[PET-OMat-S (machine-learned potential)] MgCdHg4Te6 (P3m1), under biaxial strain of +1% in the (0001) plane: volume = 37 Å³ per atom
[r²SCAN] In2SnPb (I-4m2), ε_[010] = +1%, uniaxial: mean transverse strain = -0.418 %
[GGA-PBEsol] Na2YBiTe3Se (Pm), under biaxial strain of +2% in the (010) plane: lowest optical phonon at the zone centre (negative if imaginary) = 41.83 cm⁻¹, mean electronic relative permittivity = 9.395, long-wavelength refractive index (mean over directions) = 3.065
[HSE] MgLaNi2Sb2 (P-3m1): calculated band gap = 0.0 eV
[PET-MAD-S 1.6+D3(BJ) (machine-learned potential)] cadmium telluride: volume = 34 Å³ per atom [measured: volume = 34.01 Å³/atom (diffraction)]
[TPSS] MgCdPb2Sb4 (I-4): density of states within about 0.2 eV of the Fermi level = 0.067 states/eV per atom
[MACE-MPA-0 (machine-learned potential)] TiRhAs (F-43m), ε_[111] = -1%, uniaxial: volume = 17 Å³ per atom [measured: unstrained TiRhAs (Pnma): volume = 14.88 Å³/atom (diffraction)]
[r²SCAN] Hf2InN (R3m): resistivity at 300 K = 24 μΩ cm
[HSE] Ta2NbW5 (Pmm2): calculated band gap = 0.0 eV
[r²SCAN] Cu2SiSTeSe (P21): hole mass (harmonic mean over directions) = 0.609 m_e
[GGA-PBEsol] Pb2HgSnTe4 (P4mm): volume = 31 Å³ per atom
[HSE] HfFe5 (F-43m): bulk modulus = 153 GPa
[TM] Ti4S5 (I4/m): energy of formation = -1.5 eV per atom
[r²SCAN] Co2Sn3Pb (Fmm2), external pressure of 8 GPa: longest distance from Pb to its first shell of neighbours = 3.378 Å, change in volume = -6.241 %
[PET-OMAD-S (machine-learned potential)] Al4N2PAs (Pm): lowest optical phonon at the zone centre (negative if imaginary) = 78.44 cm⁻¹
[r²SCAN] Ti6Zn2C (P-62m): density of states within about 0.2 eV of the Fermi level = 1.136 states/eV per atom
[GGA-PBEsol] CuAlI4 (I-4): mean electron mass = 0.35 electron masses
[GGA-PBEsol] ordered Mg0.5Cd0.5S (I41/amd): volume = 19 Å³ per atom
[MS1] MgIn2GeN4 (I-42m), under biaxial strain of -0.5% in the (100) plane: volume = 14 Å³ per atom
[r²SCAN] Zn3Ge3P3Sb2As (Cm): volume = 23 Å³ per atom
[MS-B86bl] dipotassium oxide (Pnma): calculated band gap = 2.3 eV
[TASK] YSc2AlN4 (R-3m), under biaxial strain of -1.6% in the (10-10) plane: calculated band gap = 0.9 eV
[WC] Hf3Si2 (P4/mbm): calculated band gap = 0.0 eV
[GGA-PBEsol] Ti2Rh (Fd-3m) (remark: without LO-TO splitting): top optical phonon = 451 cm⁻¹
[rVV10] ordered NbSe0.5S1.5 (P-3m1): energy of formation = -1.1 eV per atom
[HISS] SrCuSi (P63/mmc) (remark: without LO-TO splitting): top optical phonon = 293 cm⁻¹
[r²SCAN+rVV10] Hf2SSe3 (P-3m1): hole mass (harmonic mean over directions) = 0.283 m_e
[DFT-LDA] ordered GaAs0.2Sb0.8 (R3m): calculated band gap = 0.0 eV [measured: GaAs0.2Sb0.8 (alloy, F-43m): band gap = 0.68 eV (polycrystal, 300 K, optical)]
[HSEsol] ordered CaTe0.2Se0.8 (Immm): calculated smallest direct gap = 2.716 eV
[GGA-PBEsol] Cu2CdSiTeS3 (Cm): calculated band gap = 0.7 eV
[HSEsol] TiVW2 (F-43m): bulk modulus = 247 GPa
[rVV10] AsFCl2 (Cm), at 6 GPa: longest distance from Cl to its first shell of neighbours = 2.280 Å, change in volume = -20.91 %